DFT results

Task: estimate the HSE06 result for NbBe8Sn3Si4As16 in I-4.
Answer: computed band gap 0.92 eV

Task: estimate the HSE06 result for Zn3O(SO4)2 in C2/c.
Answer: computed band gap 5.74 eV

Task: estimate the DD-RSH-CAM with spin-orbit coupling result for Ag2CdSiSe4 in I-42m.
Answer: computed band gap 1.79 eV

Task: estimate the HSE06 result for Ho5InTe4 in I4/m (remark: 4f levels left out).
Answer: computed band gap 0.00 eV

Q: What does HSE06 give for In5As3Se3 in Pmm2?
A: The computed band gap is 0.85 eV.

Q: What does HSE06 give for Ag2GeS3 in Cc?
A: The computed band gap is 2.05 eV.
In the lab, Ag2GeS3 (Cmc21) shows a band gap of 1.98 eV (optical absorption edge).

Task: estimate the HSE06 with spin-orbit coupling result for alpha-NaFeO2-type KBiS2.
Answer: computed band gap 1.55 eV
Measurements on it find a band gap of 1.55 eV (powder, diffuse reflectance).

Task: estimate the r²SCANh result for SrAl2O4 in P21.
Answer: computed band gap 5.79 eV
In the lab, it shows an optical gap of 6.5 eV (onset of fundamental absorption in VUV spectra).

Task: estimate the r²SCANh result for Mg7Hg8GeSi16As32 in I-4.
Answer: computed band gap 0.58 eV

Q: What does HSE06 give for Tb3GaO6 in Cmc21 (remark: 4f levels left out)?
A: The computed band gap is 5.35 eV.

Task: estimate the DD-RSH-CAM with spin-orbit coupling result for chalcopyrite CuGaSe2 in I-42d.
Answer: computed band gap 1.79 eV
Experimentally, it has a band gap of 1.7 eV (experimental value quoted from Samanta).

Task: estimate the r²SCAN result for Rh3B in Cmcm.
Answer: computed band gap 0.00 eV

Q: What does HSE06 give for Ba3SrTa2O9 in P63/mmc?
A: The computed band gap is 5.49 eV.

Task: estimate the HSE06 result for Ga3BN4 in Cm.
Answer: computed band gap 3.67 eV

Task: estimate the HSE06+D3 result for CdIn2SnP4 in I-42m.
Answer: computed band gap 1.48 eV

Task: estimate the HSE06 result for MnIr8As23 in Pm.
Answer: computed band gap 0.21 eV